DFT results

We ran DFT-r2SCAN on Sc₆CuZn₃ [No. 11] and found that its states at the Fermi level per eV per atom of its element (Sc 3d) is 1.02, its states at the Fermi level per eV per atom of its element (Cu 3d) is 0.072 and its states at the Fermi level per eV per atom of its element (Zn 3d) is 0.023. When Mg₅Pt₆Sn [No. 65] is calculated with DFT-r2SCAN, the mean Bader basin volume (Mg) is 5.2 Å³, the mean Bader basin volume (Pt) is 24.8 Å³ and the mean Bader basin volume (Sn) is 15.8 Å³. When YSc5Mg6 [Immm] is calculated with DFT-r2SCAN, the states at the Fermi level is 1.16 per eV per atom. When LaPdAl₃ [No. 107] is calculated with DFT-r2SCAN, the volume is 20.4 Å³/atom. We ran DFT-HSE06 on CaBeOsO5 [C2/c] and found that its computed band gap is 0.59 eV. When ZnTe [No. 136] is calculated with r2SCAN shifted to the HSE06 gap + SOC, the refractive index at long wavelengths is 2.66, the electronic permittivity is 7.08, the refractive index at 589 nm is 2.96, the birefringence at long wavelengths is 0.006, the birefringence at 589 nm is 0.036 and the onset of direct absorption at 1 per μm is 2.22 eV. When ZnTe (F-43m) is measured, the electronic permittivity is 7.28. When ZnTe (zincblende, F-43m) is measured, the refractive index is 3.06 (single crystal, at 589 nm, 298 K). When Y4(Te4O10)(SO4)4 [P-1] is calculated with DFT-HSE06, the computed band gap is 5.13 eV. When Y2Mo3O12 [Pba2] is calculated with DFT-r2SCAN, the elastic constant (C44) is 30.2 GPa, the elastic constant (C55) is 29.6 GPa and the elastic constant (C66) is 34.5 GPa.